Calculated properties

When the (11-20) ordered Zr0.5Ti0.5N surface (space group P-6m2) (9.1 Å thick layer) is calculated with PBEsol, the electron work function is 3.64 eV.
When the (101) ZnIr2B2 surface (space group I4/mmm) (11.6 Å thick layer) is calculated with vdW-DF, the electron work function is 4.08 eV.
We ran PBEsol on the (111) Fe3Ge surface (space group Pm-3m) (8.3 Å thick layer) and found that its electron work function is 4.78 eV.
When a film with its surfaces parallel to the (100) planes of WGeSi (thickness ≈ 8 Å) is calculated with LDA, the electron work function is 5.06 eV.
We ran PBEsol on the (100) PdCoGeSi surface (space group P2_1) (14.1 Å thick layer) and found that its electron work function is 4.70 eV.
We ran PBEsol on the (100) surface of HfZrAu4 (space group C2/m) (13.1 Å film) and found that its electron work function is 5.24 eV.
We ran WC on the (100) ScLaSi surface (space group I4/mmm) (6.5 Å thick layer) and found that its electron work function is 2.55 eV.
When the (101) ThCr2Si2-type Ni2LaAs2 surface (3.8 Å thick layer) is calculated with PBEsol, the electron work function is 4.49 eV.
When the (10-10) surface of Ta2N (space group P-31m) (13.7 Å film) is calculated with PBEsol, the electron work function is 4.13 eV.
When a film with its surfaces parallel to the (110) planes of PbAuY (thickness ≈ 10 Å, Ir substituted for the outermost Au) is calculated with optB86b-vdW, the electron work function is 3.67 eV.
We ran r2SCAN on the (001) B11 CuTi surface (11.7 Å thick layer) and found that its electron work function is 4.25 eV.
We ran PBE on the (11-20) Al4TiLa surface (space group P6/mmm) (8.9 Å thick layer) and found that its electron work function is 3.96 eV.
We ran PBE on the (11-20) surface of CdPb (space group P-6m2) (6.8 Å film) and found that its electron work function is 3.64 eV.
When the (110) rock-salt TaC surface (space group Fm-3m) (6.3 Å thick layer) is calculated with r2SCAN+rVV10, the electron work function is 4.24 eV. In the lab, TaC (Fm-3m) shows a work function of 3.7 eV (vacuum work function).
We ran PBE on the (001) RuO2 surface (space group P4_2/mnm) (6.2 Å thick layer) and found that its electron work function is 4.47 eV. Measurements on RuO2 (P42/mnm) find a work function of 5 eV (approximate, electrode).
When the (001) AgBaO2 surface (space group Cmcm) (6.6 Å thick layer) is calculated with rev-vdW-DF2, the electron work function is 3.72 eV.
When the (001) Ru2Si surface (space group Pnma) (14.8 Å thick layer) is calculated with PBEsol, the electron work function is 4.71 eV.
When the (11-20) MoNb2CN2 surface (space group P-6m2) (7.4 Å thick layer) is calculated with r2SCAN, the electron work function is 4.16 eV.
When the (001) theta-Ga2Cu surface (space group P4/mmm) (17.3 Å thick layer) is calculated with PW91, the electron work function is 4.69 eV.
When a neutral Se vacancy defect (site 4 of 4) in a sheet of Mo3TaSe8 (36 atoms per supercell) is calculated with r2SCAN+SOC (remark: doubtful), the electron work function is 5.53 eV.
When a 2D form of monoclinic MoTe2 (1 layer thick) is calculated with PBE+D3(BJ), the electron work function is 4.42 eV. Experiment gives MoTe2 (1T' (monoclinic), P21/m) a work function of 4.5 eV (film, UPS).
When the (001) Hg2Mg surface (space group C2/m) (13.5 Å thick layer) is calculated with PBEsol (remark: doubtful: the cells may differ in a second way, such as a distortion that only some of them made, so their differences needn't come from the stated change), the electron work function is 4.06 eV.
When a film with its surfaces parallel to the (11-20) planes of TaN (thickness ≈ 7 Å, Nb substituted for the outermost Ta) is calculated with PBE, the electron work function is 3.59 eV.
We ran PW91 on the (001) rock-salt ZrN surface (space group Fm-3m) (4.6 Å thick layer) and found that its electron work function is 1.72 eV. In experiments on ZrN (Fm-3m), the work function is 3.9 eV.
We ran LDA on the (110) surface of CoNiAl2 (space group P4/mmm) (4.1 Å film) and found that its electron work function is 4.78 eV.
We ran PBE on the (11-20) Pb4C3Ge surface (space group P3m1) (5.9 Å thick layer) and found that its electron work function is 3.52 eV.
When the (110) NiCo2Ge surface (space group Fm-3m) (5.9 Å thick layer) is calculated with PBEsol, the electron work function is 4.92 eV.
When substitutional In on the Ge site (next to 3 Se) in a sheet of Ge3SSeTe (site fraction 1/12) is calculated with r2SCAN (remark: doubtful), the electron work function is 5.79 eV.
When a 2D form of ordered Sn0.5Ge0.5STe is calculated with PBEsol (remark: doubtful), the electron work function is 5.25 eV.
When the (11-20) InTi4C2Sb surface (space group P-6m2) (4.8 Å thick layer) is calculated with LDA, the electron work function is 4.18 eV.
We ran PBE on a film with its surfaces parallel to the (100) planes of CoRuGeSi (around 14 Å in thickness, indices relative to the ordered structure's axes) and found that its electron work function is 4.32 eV.
We ran AM05 on the (110) α-BiLi surface (14.1 Å thick layer) and found that its electron work function is 3.64 eV.